DFT results

## α-SnSe in Pnma
HSE06 results
calculated Eg^dir: 1.127 eV
experiment: smallest direct gap 1.05 eV (orthorhombic layered Pmcn, 300 K, polarised white-light reflection/transmission)

## ZrO2 in Pnma
HSE06@PBE results
calculated Eg^dir: 6.248 eV
experiment: ZrO2 (monoclinic, P21/c): smallest direct gap 5.3 eV (electron energy loss spectroscopy)

## Hf2TiS3Se3 in Cm, +1.5% biaxial strain in the (001) plane, other dimensions held
HSE06 results
calculated Eg^dir: 1.062 eV

## GaB2N2P in P3m1, at 15 GPa
GW (G₀W₀@PBE) results
calculated Eg^dir: 2.684 eV

## PtZrSSe3, sheet, -0.75% biaxial strain in its plane
HSE06@PBE results
calculated Eg^dir: 1.663 eV

## GaBP2 in P3m1, +1% uniaxial strain along [0001]
SCAN results
calculated Eg^dir: 1.378 eV

## HfSnO4 in R-3m
HSE06@PBE results
calculated Eg^dir: 4.532 eV

## MgZn2O3 in P6_3mc
LDA results
calculated Eg^dir: 1.326 eV
experiment: MgZn2O3 (alloy, P63mc): band gap 3.99 eV (film, optical transmission)

## AlB3N4 in P-6m2, at 1 GPa
optB86b-vdW results
calculated Eg^dir: 2.250 eV

## Ge2Si in P-3m1
optB86b-vdW results
calculated Eg^dir: 0.596 eV

## IrNbS4, 2D sheet
rSCAN results
calculated Eg^dir: 0.595 eV

## InPS2Te2 in C2, -3% biaxial strain in the (001) plane
HSE06@PBE results
calculated Eg^dir: 1.029 eV